Simulation summary

[HSE06] ScGaAl2N4 (Pm), +0.8% biaxial strain in the (001) plane: theoretical lowest direct bandgap = 4.453 eV
[HSE06] 1T-HfSe2 (P-3m1): theoretical lowest direct bandgap = 2.153 eV [observed: smallest direct gap 2.02 eV (1T, reflectivity)]